Simulation summary

Föppl-structure lithium peroxide, +1% biaxial strain in the (11-20) plane | BEEF-vdW | computed band gap: 2.08 eV; vs measured: unstrained LiO (P63/mmc): optical gap = 3.0 eV (powder, 295 K, UV/Vis diffuse reflectance)
CsRbTlInTe2 (space group Pm) | HSE06 | computed band gap: 1.54 eV
rhombohedral Al3In2N5 (space group R3m) | r2SCANh+SOC | computed minimum direct band gap: 2.035 eV
tetragonal Ge3RhSr (space group I4mm), at 5 GPa | PBEsol | atomic volume: 18.8 Å^3/atom
tetragonal Al3MoZr4 (space group I4/mmm) | PET-OMat-S (machine-learned potential) | compression modulus: 111 GPa
orthorhombic PTO (PbTiO3) (space group Imma) | PBEsol (remark: doubtful) | highest Γ-point phonon frequency of the simulation cell: 758.4 1/cm
ScTi2Ga4 (space group I4/mmm) | LDA (remark: doubtful: the average over energy may be far from the value at the Fermi level itself, and can even change the other way) | near-Fermi-level density of states (DOS, window half-width ≈ 0.2 eV): 0.794 states/eV per atom
monoclinic C2GeSi3 (space group Cm) | optB88-vdW | near-Fermi-level density of states (DOS, window half-width ≈ 0.4 eV): 0.150 states/eV per atom
hexagonal Ag2SeTeTl2 (space group P-6m2) | r2SCAN | atomic volume: 28.4 Å^3/atom
monoclinic GaLiSTe (space group Cc) | HSE06 | frequency of the lowest Γ-point optical mode (negative values denote imaginary frequencies): 68.66 1/cm
trigonal CdO2Sr (space group P3121) | WC | formation energy per atom: -1.97 eV atom⁻¹
orthorhombic AlN4Sc3 (space group Cmmm) | MS1 | computed minimum direct band gap: 0.768 eV
MgSn (space group Pm-3m) | r2SCAN | formation energy per atom: -0.03 eV atom⁻¹
trigonal As2Ca2Sr (space group P-3m1) | optB88-vdW | Debye temperature from elastic constants: 269.4 K
hexagonal titanium monotelluride (TiTe) (space group P-6m2) | SCAN | near-Fermi-level density of states (DOS, window half-width ≈ 0.2 eV): 0.297 states/eV per atom | average electron speed at the Fermi level: 2.052 10⁵ m/s
gamma-gallium(II) selenide (space group R3m) | vdW-DF-C09 | computed band gap: 0.71 eV; vs measured: band gap = 2.1 eV (Photoluminescence)
tetragonal BiIn2Sb (space group I-42d) | PBEsol (remark: without LO-TO splitting) | top zone-centre optical mode: 169 1/cm
monoclinic H2I2K4SSe (space group Pm) | PBEsol | average electronic part of the relative permittivity: 3.044 | n_∞ (orientational average): 1.745
tetragonal Ag4Br5Li (space group I4/m) | HSE06 | m_e*: 0.24 m_e
YCoAl2 (space group Cmcm) | MS-PBEl | atomic volume: 17.8 Å^3/atom
orthorhombic Al3InN4 (space group Amm2), -0.8% uniaxial strain along [100] | B1WC | computed minimum direct band gap: 3.087 eV
tetragonal CSi2Ti6 (space group P4/mmm) | PBEsol (remark: without LO-TO splitting) | top zone-centre optical mode: 721 1/cm
tetragonal C2Ge7Sn (space group I-4m2), +1% biaxial strain in the (100) plane | PBEsol (remark: without LO-TO splitting) | top zone-centre optical mode: 489 1/cm
tetragonal HfPdSi2Zn (space group I-4m2) | optB88-vdW | near-Fermi-level density of states (DOS, window half-width ≈ 0.2 eV): 0.313 states/eV per atom